DFT results

As measured, Al2SiO5 (Pnma) has a band gap of 9.1 eV (single crystal, XPS valence edge plus core-level electron energy loss onset).
Task: estimate the GGA-PBE result for Al<sub>2</sub>SiO<sub>5</sub> (Cmcm).
Answer: computed smallest direct gap 5.453 eV

Task: estimate the GGA-PBEsol result for Fe<sub>3</sub>Co<sub>3</sub>Pb<sub>2</sub>C<sub>2</sub> (iron cobalt lead carbide) (Pmmm) ((100) plane strained biaxially by +1%).
Answer: magnetic moment 0.6 μB per atom

Q: What does vdW-DF-cx give for Zn<sub>4</sub>SnGeSi<sub>2</sub>N<sub>8</sub> (P1)?
A: The computed band gap is 1.9 eV.

Task: estimate the GGA-PBEsol result for ordered Hf<sub>0.25</sub>Ti<sub>0.75</sub>O<sub>2</sub> (Cmmm) ((001) plane strained biaxially by +1%).
Answer: longest distance from Ti to its first shell of neighbours 2.038 Å and strain normal to the (001) plane -0.612 %

When HfO2 (P21/c) is measured, the smallest direct gap is 5.61 eV (monoclinic, powder, 300 K, diffuse reflectance).
Task: estimate the HSE06@PBE result for monoclinic hafnia.
Answer: computed smallest direct gap 5.854 eV

Task: estimate the GGA-PBE result for VTaC<sub>2</sub> (vanadium tantalum carbide) (R-3m).
Answer: density of states within about 0.2 eV of the Fermi level 0.419 states/eV per atom and mean Fermi velocity 4.801 10⁵ m/s

Q: What does r²SCAN give for intermetallic Ti<sub>2</sub>TaNbRu<sub>4</sub> (P4/mmm)?
A: The lattice constant a is 4.405 Å, the lattice constant c is 6.242 Å, the density is 10.61 g/cm³, the mean distance to the nearest neighbour is 2.696 Å, the shortest distance from Ti to its first shell of neighbours is 2.692 Å and the longest distance from Ti to its first shell of neighbours is 2.706 Å.

Task: estimate the GGA-PBEsol result for PbSn<sub>3</sub>O<sub>4</sub>H<sub>6</sub> (Fm-3m) (under an applied pressure of 12 GPa).
Answer: lattice constant a 10.34 Å, density 7.623 g/cm³, mean distance to the nearest neighbour 2.027 Å and mean distance from the Sn site to its 8 nearest neighbours 2.041 Å

Task: estimate the PET-OMat-S (machine-learned potential) result for MnCoPt3Ni3 (P-4m2).
Answer: formation energy -0.2 eV per atom

Task: estimate the r²SCAN result for ordered W<sub>0.125</sub>Mo<sub>0.875</sub>N (Cm).
Answer: density of states within about 0.4 eV of the Fermi level 0.355 states/eV per atom

Task: estimate the MACE-MPA-0 (machine-learned potential) result for B2 TiRu (Pm-3m) (+3.6% biaxial strain in (111), no Poisson relaxation).
Answer: energy relative to the unstrained cell 52.06 meV/atom and mean in-plane stress, positive in tension 14.24 GPa

Task: estimate the r2SCAN+rVV10 result for SnV<sub>2</sub>CGe<sub>2</sub> (P3m1).
Answer: formation energy 0.4 eV per atom

Q: What does EAM (force field) give for B2 NiAl (Pm-3m) (-1% uniaxial strain along [111])?
A: The lowest optical phonon at the zone centre (negative if imaginary) is 321.1 cm⁻¹.

Task: estimate the PET-OMAD-S (machine-learned potential) result for ilmenite sodium antimonate (+2.4% biaxial strain in (0001), no Poisson relaxation).
Answer: energy relative to the unstrained cell 13.05 meV/atom and mean in-plane stress, positive in tension 6.298 GPa

Q: What does r²SCAN give for ordered W<sub>0.875</sub>Mo<sub>0.125</sub> (P-4m2) (+2% [110] uniaxial strain, lateral dimensions fixed) (remark: doubtful)?
A: The density of states within about 0.2 eV of the Fermi level is 0.339 states/eV per atom.

Experiment gives Ir (Fm-3m) a longitudinal speed of sound of 5.416 km/s (cubic, 0 K), a transverse speed of sound of 3050 m/s (fcc) and a Debye temperature of 425 K (A1).
Task: estimate the GFN1-xTB (tight binding) result for iridium.
Answer: longitudinal speed of sound in a polycrystal 4.129 km/s, transverse speed of sound in a polycrystal 2.284 km/s and elastic Debye temperature 305.5 K

Task: estimate the PBE+U result for SrNi<sub>2</sub>Al<sub>2</sub>O<sub>6</sub> (strontium nickel aluminum oxide) (I4/mcm).
Answer: volume 14 Å³ per atom

Task: estimate the HSE03 result for Ba2SnTiO6 (P4mm).
Answer: computed smallest direct gap 4.352 eV

Q: What does LDA give for cubic Laves phase SrIr<sub>2</sub>?
A: The density of states within about 0.2 eV of the Fermi level is 1.096 states/eV per atom.

Task: estimate the GGA-PBE result for intermetallic Y<sub>3</sub>Mn<sub>8</sub>Pb<sub>4</sub> (P6<sub>3</sub>mc).
Answer: lattice constant a 9.169 Å and lattice constant c 8.001 Å

Measurements on LaSe (Fm-3m) at ambient pressure find a volume of 27.82 Å³/atom (diffraction).
Q: What does rev-vdW-DF2 give for rock-salt LaSe (Fm-3m) (at 1.5 GPa)?
A: The volume is 28 Å³ per atom.

Task: estimate the MACE-MPA-0 (machine-learned potential) result for ZnCdSn<sub>2</sub>O<sub>6</sub> (zinc cadmium tin oxide) (R3).
Answer: shear modulus (Hill average) 35.54 GPa, Young's modulus (Hill average) 97.64 GPa, elastic constant C11 248.1 GPa, elastic constant C12 124.5 GPa, elastic constant C13 74.88 GPa and elastic constant C33 162.1 GPa

Q: What does SCAN give for pyrochlore Y<sub>2</sub>Mn<sub>2</sub>O<sub>7</sub> ((001) plane strained biaxially by -1.5%)?
A: The largest spin moment on one atom is 2.777 μB.

Task: estimate the PET-OMAD-S (machine-learned potential) result for Cd<sub>2</sub>Hg<sub>3</sub>S<sub>3</sub>Se<sub>2</sub> (R3m).
Answer: volume 26 Å³ per atom

Q: What does r²SCAN give for BaTiGe (barium titanium germanide) (P4/nmm) ((001) plane strained biaxially by -0.8%)?
A: The strain normal to the (001) plane is 0.613 %.

Q: What does revPBE give for WMoS<sub>2</sub>Se<sub>2</sub> (Pm)?
A: The hole mass (harmonic mean over directions) is 0.731 m_e.

Task: estimate the PBEsol+D3+SOC result for SbSe3 (P4/mmm) (+1.8% shear strain between [001] and [100]).
Answer: density of states within about 0.2 eV of the Fermi level 0.556 states/eV per atom

Task: estimate the LDA+SOC result for 1T-TiSe2 (P-3m1) (-3.6% biaxial strain in the (0001) plane).
Answer: density of states within about 0.2 eV of the Fermi level 0.358 states/eV per atom and mean Fermi velocity 4.856 10⁵ m/s

Task: estimate the GGA-PBE result for RuNbP2 (P3m1) (at 6 GPa).
Answer: computed band gap 0.0 eV

Q: What does r²SCAN give for Ga3AlPAs3 (Cm) (+2.4% biaxial strain in the (010) plane, other dimensions held)?
A: The hole mass (harmonic mean over directions) is 0.163 m_e, the energy relative to the unstrained cell is 13.93 meV/atom and the mean in-plane stress, positive in tension is 4.137 GPa.

Q: What does GGA-PBE give for ScInGa2O6 (P-3m1)?
A: The computed band gap is 2.2 eV.

Q: What does PBE0@PBE give for ordered Al<sub>0.25</sub>Ga<sub>0.75</sub>Sb (P-43m) ((110) plane strained biaxially by -2.4%)?
A: The computed smallest direct gap is 1.428 eV.